Crystal & Space group & Case & Theory & Result & measured \\
\hline
face-centered cubic iridium & - & at 3 GPa & DFT-PBEsol & D(E) averaged from about 0.2 eV below to about 0.2 eV above E$_{F}$ 0.949 states/eV per atom; avg. Fermi velocity v$_{F}$ 7.659 10⁵ m/s; ħω_p (directional average) 10.48 eV; bulk resistivity × MFP, directional mean 3.732 10⁻¹⁶ Ω m² & Ir (Fm-3m): product of resistivity and mean free path = 3.8 10⁻¹⁶ Ω m² (film, 295 K, by Fuchs' model, Fuchs-Sondheimer fit of resistivity against thickness) \\
Hf$_{3}$SnO$_{8}$ & No. 71 & on the lattice of Ti3SnO8 & hybrid DFT (HSE06) & calculated direct band gap 5.224 eV & - \\